Calculated properties

We ran PBE+D3(BJ) on a nanosheet of ordered WS0.5Se1.5 (Pmc21) (2-layer-thick film) and found that its calculated band gap is 1.21 eV.

We ran PBE+D3(BJ) on a nanosheet of WMoS2Se2 (Pm) (layer number N = 1) and found that its calculated band gap is 1.72 eV. Measurements on WMoS2Se2 (alloy, P63/mmc) find an optical gap of 1.74 eV (nanostructure, UV-Vis absorbance).

When NaGeSiN3 (Cm) is calculated with PBE0@PBE, the calculated band gap is 4.98 eV.

We ran DFT-PBE on the CrTiCN(110) surface (P4/mmm) (8.3 Å thin film) (remark: doubtful) and found that its calculated band gap is 0.00 eV.

We ran DFT-PBEsol on a (10-11)-cut slab of ordered Mg0.75Cd0.25 (t ≈ 7 Å, outermost Cd atoms replaced with Ag) and found that its calculated band gap is 0.00 eV.

We ran HSEsol on a nanosheet of ZrTiSeS3O2 and found that its calculated band gap is 1.58 eV.

We ran DFT (LDA) on Sn2Ge2CSi7 (Cm) and found that its calculated band gap is 0.00 eV.

When ZrCuInBi (P4/nmm) is calculated with WC, the calculated band gap is 0.00 eV.

We ran DFT-PBEsol on ilmenite CdTiO3 and found that its calculated band gap is 2.98 eV. Measurements on CdTiO3 (R-3) find a band gap of 4.0 eV (film, 151.04 nm, UV-Vis transmission).

When a sheet of Mo3WS4Se4 (R3m) (2 layers) is calculated with vdW-DF, the calculated band gap is 0.81 eV.

We ran DFT-PBE on the Si2CGe(110) surface (Pmn21) (12.7 Å thin film) and found that its calculated band gap is 0.23 eV.

We ran HSE06@PBE on a nanosheet of CdCl2 (R-3m) (2-layer-thick film) and found that its calculated band gap is 5.03 eV. In experiments on bulk CdCl2 (R-3m), the band gap is 6.4 eV (single crystal, near-normal-incidence reflectance).

When a (001)-cut slab of NiFe (~8 Å thick ({311} of the parent cubic lattice)) is calculated with LDA (VWN), the calculated band gap is 0.00 eV.

When ordered Cd0.5Zn0.5F2 (Cmmm) is calculated with DFT (r2SCAN), the calculated band gap is 3.61 eV.

When the Li2TaNbO6(11-20) surface (R-3) (10.3 Å thin film) is calculated with DFT (LDA) (remark: doubtful: the cells may differ in a second way, such as a distortion that only some of them made, so their differences needn't come from the stated change), the calculated band gap is 3.14 eV.

When vacancy-ordered double perovskite Cs2PbCl6 is calculated with DFT-PBE, the calculated band gap is 1.45 eV.